First-principles data

Sr2MgWO6 [I4/m]
functional: hybrid DFT (HSE06)
computed band gap: 4.5 eV
observed: optical gap = 3.6 eV (at room temperature, from the onset of optical absorption)

Co5MnAu6O12 [C2/m]
functional: hybrid DFT (HSE06)
computed band gap: 1.0 eV

InGaAl2O6 [C2/c]
functional: hybrid DFT (HSE06)
computed band gap: 3.5 eV

Mg2SbCl [I-42d]
functional: hybrid DFT (HSE06)
computed band gap: 1.6 eV